SnPbPCl (space group R3m), S_P center, substitution level 1/7 / SevenNet-l3i5 (machine-learned potential) / substitution energy: -0.74 eV
Mg₇CaSi₄ (space group P4̄3m), Bi_Mg center (site 1 of 3), substitution level 1/14 / revPBE+D3(BJ) (remark: doubtful: it includes the strain energy of another functional's geometry) / substitution energy: 1.42 eV
BeGeAs2 (space group R3m), (11-20) surface, 3.9 Å film / RPBE / electron affinity: 4.28 eV
AlIr₃ (space group Pm3̄m) / TPSS / density of states within about 0.4 eV of the Fermi level: 0.914 states/eV per atom
tetragonal GeO₂, (101)-oriented surface, 9.7 Å slab / GLLB-SC / calculated band gap: 3.67 eV [measured: bulk GeO2 (rutile, P42/mnm): band gap = 4.68 eV (10 K, optical absorption)]
InScY₂Ba₄Se₁₀ (space group Cm) / PET-MAD-S 1.6 (machine-learned potential) / shear modulus (Hill average): 20.73 GPa / Young's modulus (Hill average): 51.94 GPa / highest zone-centre vibration of the computed cell: 316.6 cm⁻¹ / energy of mixing from Ba2YInSe5 and Ba2YScSe5 in the Cmc21 structure: 4.519 meV/atom / Poisson's ratio (Hill average): 0.253 / longitudinal speed of sound in a polycrystal: 3.482 km/s
AlGaCu₂O₄ (space group P3̄m1), Cd_Ga center, substitution level 1/4 / GGA-PBEsol / substitution energy: 3.96 eV
B₂NP (space group R3m), (112̄0)-oriented surface, 8.6 Å slab / DFT-LDA / ionization potential: 4.97 eV
hcp Ru (space group P63/mmc), (0001) surface, 12.9 Å film / GGA-PBEsol (remark: doubtful: it includes the strain energy of another functional's geometry) / surface energy: 3.08 J/m²
ScAl5N6 (space group C2/m), (010) surface, 8.8 Å film / HSE / calculated smallest direct gap: 1.893 eV
NiFe₄ (space group C2/m) / AM05 (remark: doubtful: it includes the strain energy of another functional's geometry) / energy of formation: 0.04 eV per atom
VTiSiGe (space group Cm) / GGA-PBEsol / calculated band gap: 0.00 eV
Pb2TiSnO6 (space group Amm2) / r²SCAN / calculated widest gap near the Fermi level: 2.474 eV / calculated gap between filled and empty levels: 2.474 eV
Fe2CoPd (space group P4/mmm) / GGA-PBEsol / density of states within about 0.2 eV of the Fermi level: 0.755 states/eV per atom / mean Fermi velocity: 3.303 10⁵ m/s / spin polarisation near the Fermi level: -60.97 % / largest spin moment on one atom: 2.795 μB
CdMg₄O₅ (space group R3̄m), v_O⁰ center (site 1 of 3), 40-atom supercell / GGA-PBE / mean outward shift of the defect site's first shell of neighbours: 0.030 Å / largest shift of a host atom: 0.031 Å
HfTiN2 (space group P-6m2), (11-20) surface, 6.1 Å film / GGA-PBEsol / surface energy: 2.87 J/m²
PtNi (space group R3̄m), (112̄0)-oriented surface, 6.7 Å slab / revPBE / work function: 4.27 eV
HfO₂ (space group Pca2₁), (100)-oriented surface, 5.2 Å slab / HSE06@PBE (remark: doubtful: a label or description may not fit the structure that was computed) / electron affinity: 2.73 eV [measured: HfO2 (phase not stated): electron affinity = 2.5 eV]
VMg₂Br₆ (space group P3̄1m) / GGA-PBE / largest spin moment on one atom: 2.515 μB
YLuCl6 (space group C2), sheet, 2 layers / PBE+D3(BJ) / cleavage energy: 0.16 J/m²
rhombohedral Al₄C₃ (space group R3̄m), v_C⁰ center (5-fold site), +1.5% biaxial (0001) strain, 49-atom supercell, Al-rich conditions / DFT-LDA (remark: doubtful: it includes the strain energy of another functional's geometry) / defect formation energy: 2.93 eV
SnZn₂SiN₄ (space group I4̄) / GGA-PBE / calculated band gap: 1.31 eV
β-BiKS₂ / PBE0@PBE / calculated smallest direct gap: 3.089 eV [measured: BiKS2 (alloy, Fm-3m): band gap = 1.23 eV (diffuse reflectance)]
TaWO4 (space group Cmmm), (010) surface, 10.7 Å film / DFT-LDA / calculated band gap: 0.00 eV